DFT results

* LaHfNO2 [Pmma], on the lattice of LaTiNO2: r2SCAN electron effective mass 0.50 m_e
* cubic ZrO2: PBEsol lattice constant a 5.054 Å, density 6.342 g/cm³, mean distance to the nearest neighbour 2.188 Å, shortest distance from Zr to another atom 2.188 Å [measured: a = 5.143 Å (diffraction), density 5.89 g/cm³ (cubic, single crystal, synthetic gem cubic zirconia)]
* Gd12Ni6Pb intermetallic [Im-3, no. 204]: PBE+U magnetic moment 4.66 μB/atom
* Ag1 B1 S2 [I-42d, no. 122]: PBEsol electron effective mass 0.37 m_e
* Re3Cr3Pt2 intermetallic [Amm2, no. 38]: WC (remark: doubtful: it includes the strain energy of another functional's geometry) formation energy -0.11 eV/atom
* PdPb2 [I4/mcm], +4.5% biaxial strain in the (001) plane, other dimensions held: LDA density of states within about 0.2 eV of the Fermi level 0.565 states/eV per atom
* LaSc3N4 [Pm-3m], Imma order with 50% unlike pairs: PBE formation energy -1.45 eV/atom
* lutetium silver sulfide (LuAgS2) [I4_1/amd, no. 141], biaxial ε∥ = -1.6%, (100) plane: PBEsol theoretical smallest direct gap 2.369 eV